compound & symmetry & system & method & remark & result & experiment \\
\hline
tetragonal Zr$_{2}$FeB$_{2}$ & P4/mbm, #127 & +3.6% shear, axes [001] and [100] & WC & - & D(E) averaged from about 0.2 eV below to about 0.2 eV above E$_{F}$ 0.378 states/eV per atom; spin polarisation near the Fermi level -0.73 %; maximum atom-resolved spin moment 0.422 μB & - \\
orthorhombic Cs$_{2}$Pb$_{2}$F$_{3}$Br$_{3}$ & Pmm2, #25 & - & SevenNet-l3i5 (machine-learned potential) & - & V/N 34 Å3/atom & - \\
tetragonal CaPbTe$_{2}$ & P4/mmm, #123 & - & revPBE & doubtful & harmonic average of the effective mass of holes over crystal directions 0.153 m0 & - \\
tetragonal PbMgSSe & P4/mmm, #123 & - & DFT (PBEsol) & - & mass density 6.039 g cm⁻³; average nearest-neighbor distance 2.847 Å; lattice parameter a 4.026 Å; unit cell dimension c 5.810 Å; avg. NN distance at the Mg site (6 neighbors) 2.866 Å & - \\
tetragonal K$_{2}$CuCl$_{4}$ & P4/mmm, #123 & - & r2SCAN+rVV10 & not the ground state & total magnetic moment per atom 0.1 μ_B/atom & - \\
tetragonal BaLiTeF & P4/nmm, #129 & under biaxial strain of -0.8% in the (110) plane & PBE0@PBE & - & theoretical electronic band gap 4.0 eV & - \\
monoclinic Cs$_{2}$Fe$_{2}$Cl$_{3}$I$_{3}$ & Cm, #8 & - & AM05+U & doubtful & electron effective mass 7.67 m0 & - \\
monoclinic AuCu$_{2}$Sn$_{3}$ & Cm, #8 & under biaxial strain of +0.75% in the (001) plane & DFT (PBE) & - & D(E) averaged from about 0.4 eV below to about 0.4 eV above E$_{F}$ 0.383 states/eV per atom; E(ε) − E(0) 0.720 meV/atom; mean biaxial stress (tension positive) 0.776 GPa & - \\
orthorhombic Ti$_{3}$Co$_{2}$Ni$_{2}$Si$_{5}$ & Pmm2, #25 & under biaxial strain of +3% in the (001) plane & MACE-MPA-0 (machine-learned potential) & - & E(ε) − E(0) 14.40 meV/atom; mean biaxial stress (tension positive) 5.551 GPa & - \\
InSbPAs & Pmm2 & - & DFT (PBEsol) & - & D(E) averaged from about 0.2 eV below to about 0.2 eV above E$_{F}$ 0.296 states/eV per atom & - \\
orthorhombic Mn$_{2}$AlB & Pmn2$_{1}$, #31 & - & DFT (PBEsol) & - & mass density 5.679 g cm⁻³; average nearest-neighbor distance 2.091 Å; lattice parameter a 2.803 Å; length of lattice vector b 6.492 Å; unit cell dimension c 4.745 Å; avg. NN distance at the Al site (9 neighbors) 2.454 Å & - \\
trigonal HfZrTiN$_{3}$ & P3m1, #156 & - & PW91 & - & D(E) averaged from about 0.2 eV below to about 0.2 eV above E$_{F}$ 0.353 states/eV per atom & - \\
6H-Ba$_{3}$Ru$_{2}$FeO$_{9}$ & - & - & PBE+U & - & maximum atom-resolved spin moment 4.220 μB & - \\
hexagonal NbCu$_{2}$ & P6$_{4}$22, #181 & at 4.5 GPa & MACE-MPA-0 (machine-learned potential) & - & V/N 14 Å3/atom & - \\
rhombohedral rubidium hexafluoroantimonate & R-3, #148 & under biaxial strain of -2.4% in the (10-10) plane & DFT (PBEsol) & doubtful & harmonic average of the effective mass of holes over crystal directions 8.890 m0 & - \\
Cu2Se & Pn-3m & - & DFT (PBEsol) & - & mass density 5.031 g cm⁻³; average nearest-neighbor distance 2.227 Å; lattice parameter a 5.143 Å; avg. NN distance at the Se site (4 neighbors) 2.227 Å & Cu2Se (berzelianite, Fm-3m): density = 6.835 g/cm³ (X-ray) \\
cubic LaAl$_{6}$ & Pm-3m, #221 & - & DFT (PBEsol) & without LO-TO splitting & highest Γ-point phonon frequency 586 1/cm & - \\
tetragonal EuPd$_{2}$Sb$_{2}$ & P4/nmm, #129 & - & PBE+U & - & lattice parameter a 4.702 Å; unit cell dimension c 10.71 Å & a = 4.629, c = 10.568 Å (295 K, X-ray diffraction) \\
B1 hafnium carbide & - & - & DFT (PBEsol) & - & enthalpy of formation -1.0 eV atom⁻¹ & formation enthalpy = -219 kJ/mol (NaCl type) \\
hexagonal ordered Si$_{0.5}$Ge$_{0.25}$Sn$_{0.25}$ & P-6m2, #187 & - & DFT (PBEsol) & - & lattice parameter a 4.052 Å; unit cell dimension c 13.45 Å; mass density 4.299 g cm⁻³; average nearest-neighbor distance 2.452 Å & - \\
tetragonal CuBiOTe & P4/nmm, #129 & uniaxial strain ε = -1.5% along [001] & DFT (PBE) & - & V/N 20 Å3/atom & - \\
cubic ZnNi$_{2}$O$_{4}$ & Fd-3m, #227 & under biaxial strain of -2% in the (111) plane & DFT (PBEsol) & - & V/N 10 Å3/atom & - \\
cubic potassium hexabromoselenate & Fm-3m, #225 & uniaxial strain ε = -1% along [110] & DFT (r2SCAN) & doubtful & harmonic average of the effective mass of holes over crystal directions 1.053 m0 & - \\
monoclinic Li$_{2}$Nb$_{4}$O$_{11}$ & C2/m, #12 & at 12 GPa & PBE+D3(BJ) & - & lattice parameter a 14.50 Å; length of lattice vector b 3.716 Å; unit cell dimension c 8.587 Å; mass density 4.819 g cm⁻³; average nearest-neighbor distance 1.817 Å; shortest Nb–neighbor distance in the first coordination shell 1.722 Å & - \\